Computed values

| formula | space group | system | theory | result | observed |
|---|---|---|---|---|---|
| triclinic CrZr₃₁O₁₅N₃₃ | P1 | - | r2SCAN | E_compound − E_competing phases 35 meV atom⁻¹ | - |
| (0001)-oriented trigonal Mo₅Ga surface | P-3m1 | - | the study of adsorption in HSE06 (starting from r2SCAN's structures) | HSE06-calculated hydrogen adsorption energy ΔE_H -0.59 eV; HSE06-calculated nitrogen adsorption energy ΔE_N -1.54 eV; difference in adsorption energies (H minus N) at the HSE06 level 0.96 eV | - |
| Mg2Ni2Ta2O9 | Pbcn | - | r2SCAN+U | maximum local magnetic moment 1.69 Bohr magnetons; min(E_non-FM) − EFM -2 meV per magnetic atom | - |
| CaLu2Rh2GeSi2 | Cmc21 | (041) surface | r2SCAN | surface energy σ 1.25 J/m2 | - |
| rock-salt RbF | - | - | r2SCAN+rVV10 | density 3.98 g/cm³; E_compound − E_competing phases -546 meV atom⁻¹; cohesive energy (E_coh) 3.78 eV per atom | density 3.843 g/cm³ (rock salt, polycrystal), cohesive energy 3.68 eV per atom |
| hexagonal W₄Te₇Se | P6₃mc | - | r2SCAN+rVV10 | theoretical bandgap energy 0.98 eV | - |
| Zr5Pt2Cu3In3Sn2 | C2 | - | r2SCAN+rVV10 | theoretical minimum direct energy gap 0.37 eV | - |
| Sc3Rh4Hg2H | I4/mmm | - | PBEsol | K0 124 GPa | - |
| hexagonal ScSe | P6₃/mmc | - | r2SCAN | magnetization M 0.00 μ_B/atom | - |
| triclinic W₁₈O₅₃(O₂) | P-1 | - | r2SCAN | cell volume per atom 13.8 Å3/atom | - |
| jeppeite (K2Ti6O13) | C2/m | (20-1) surface | r2SCAN | surface energy σ 0.76 J/m2 | - |
| SiS2 | P42/nmc | - | HSE06+D3 | cell volume per atom 20.8 Å3/atom | SiS2 (I-42d): volume 21.34 Å³/atom (diffraction) |
| Pr2NiSb2 | I-42d | (100) surface, no spin | r2SCAN+rVV10 | surface energy σ 1.00 J/m2 | - |
| monoclinic CuP₁₅ | P2₁/c | treated as non-magnetic | r2SCAN | density 2.48 g/cm³; cohesive energy (E_coh) 3.46 eV per atom | - |
| Ni3Si4O12 | P-1 | - | r2SCAN+U | ΔHf -2.34 eV per atom | - |
| rhombohedral K₃Zr(SO₄)₃F | R3 | - | HSE06 | theoretical minimum direct energy gap 4.51 eV; bandgap calculated with spin–orbit coupling (SOC) 4.48 eV; density 2.84 g/cm³; E_compound − E_competing phases 95 meV atom⁻¹ | - |